Calculated properties

KWN₂F in P4/mmm, on the lattice of RbWN2F
functional: LDA
density of states within about 0.2 eV of the Fermi level: 0.345 states/eV per atom

Mg₂CdHgTe₄ in Cm, +1% biaxial strain in the (010) plane
functional: GGA-PBE
hole mass (harmonic mean over directions): 0.219 m_e
energy relative to the unstrained cell: 1.195 meV/atom
mean in-plane stress, positive in tension: 0.569 GPa

silicon carbide (SiC) in Amm2, +2% biaxial strain in the (001) plane
functional: Tersoff (force field)
remark: doubtful: the result may have an error that comes from the set-up or the analysis; without LO-TO splitting
highest zone-center phonon: 1589 cm⁻¹
experiment: unstrained SiC (3-layer polytype, F-43m): highest zone-centre phonon = 795 cm⁻¹ (Raman)

stishovite (SiO2) in P42/mnm
functional: PBE+D3(BJ)
remark: doubtful: it includes the strain energy of another functional's geometry
formation energy: -2.7 eV per atom
experiment: formation enthalpy = -874.4 kJ/mol (stishovite, 298 K)

NbZrCN in P4/mmm, -0.5% uniaxial strain along [100]
functional: GGA-PBEsol
calculated band gap: 0.0 eV

Ti₂SbP₂ in P6₃/mmc
functional: vdW-DF2
remark: doubtful
density of states within about 0.2 eV of the Fermi level: 0.289 states/eV per atom

CSi₃ in P4̄m2
functional: r²SCAN
lowest optical phonon at the zone centre (negative if imaginary): 204.7 cm⁻¹

β-germanium monotelluride
functional: r²SCAN
lattice constant a: 5.974 Å
density: 6.236 g/cm³
mean distance to the nearest neighbour: 2.987 Å
experiment: a = 6.01 Å (β, rock-salt, high-temperature phase, stable above 630-700 K), density = 6.19 g/cm³ (β, cubic)

SnSi3O8 in C2/m, on the lattice of GeSi3O8
functional: HSE06@PBE
calculated band gap: 6.1 eV

Ti₃Ta₃Al₂C₄ in P3̄m1, +0.8% biaxial strain in the (11-20) plane
functional: GGA-PBE
volume: 13 Å³ per atom

TiSi5C6 in P3m1
functional: GFN1-xTB (tight binding)
volume: 11 Å³ per atom

CdMn₃O₇ in R3̄
functional: r²SCAN
magnetic moment: 0.8 μB per atom